Simulation summary

Compound & Space group & Case & Method & Remark & High-frequency relative permittivity & observed \\
\hline
hexagonal perovskite Ba$_{3}$MgSb$_{2}$O$_{9}$ & - & - & HSE06+D3 & - & 3.58 & - \\
kotoite-type Mg$_{3}$(BO$_{3}$)$_{2}$ & - & on the r2SCAN+D4 structure & DFT-r2SCAN & - & 2.75 & - \\
CsCl-type CsI & - & - & BLYP & - & 2.95 & electronic permittivity 3 (mid-infrared, as embedding medium) \\
corundum-type Mg$_{4}$Ta$_{2}$O$_{9}$ & - & - & B3LYP & - & 3.46 & - \\
Ca$_{3}$ZrSi$_{2}$O$_{9}$ & No. 14 & - & RPBE & - & 3.24 & - \\
zircon (ZrSiO$_{4}$) & - & - & RPBE & - & 4.17 & electronic permittivity 3.84 (zircon, above 10^12 Hz) \\
MnNb2O6 & Pbcn & - & PBE+D3 & D3 may have made this false & 7.17 & - \\
delafossite CuAlO$_{2}$ & No. 166 & - & PBE0 & - & 4.53 & electronic permittivity 5.1 (single crystal, in the basal plane, fit to refractive-index dispersion from interference fringes) \\
1T-ZrS$_{2}$ & - & - & DFT-PBE & - & 7.55 & electronic permittivity 9.23 (in the basal plane, infrared reflectivity) \\
cubic PbF$_{2}$ & - & on the r2SCAN structure & r2SCAN with independent particles and HSE06's gap & - & 3.25 & electronic permittivity 2.9 (fluorite, approximate value) \\
chalcopyrite-type ZnGeP$_{2}$ & - & - & revPBE & - & 12.1 & electronic permittivity 10.07 (chalcopyrite) \\
Sr2YNbO6 & P21/c & - & HSEsol & - & 4.04 & - \\
1:2 ordered perovskite Ba$_{3}$MgNb$_{2}$O$_{9}$ & - & - & revPBE & - & 4.79 & - \\
scheelite CaWO$_{4}$ & - & - & RPBE & - & 3.56 & electronic permittivity 3.75 (scheelite, along c) \\
cubic SrF$_{2}$ & - & - & PBE+D3 & - & 2.24 & electronic permittivity 2.07 (fluorite) \\
powellite (CaMoO$_{4}$) & - & - & DFT-PBE & - & 3.87 & - \\
Sr2AlNbO6 & Fm-3m & - & HSEsol & - & 4.06 & - \\
sodium bromate & P213 & r2SCAN-D4 optimized structure & DFT-r2SCAN & - & 2.70 & - \\
NiWO$_{4}$ & No. 13 & on the r2SCAN structure & DFT-HSE06 & on the structure from r²SCAN & 4.98 & - \\
Ba$_{9}$SrTi$_{10}$O$_{30}$ & No. 75 & - & DFT (LDA) & - & 6.38 & - \\
hexagonal GaN & - & - & PBE+D3 & - & 5.89 & electronic permittivity 5.5 \\
scheelite-type BaWO4 & I41/a & - & revPBE+D3 & - & 3.38 & - \\
hexagonal perovskite Ba$_{5}$Nb$_{4}$O$_{15}$ & - & - & revPBE & - & 4.92 & - \\
ferroelectric LiNbO$_{3}$ & No. 161 & - & DFT-PBE & - & 5.24 & electronic permittivity 4.5 (single crystal, at 1060 nm, square of refractive index at 1.06 um) \\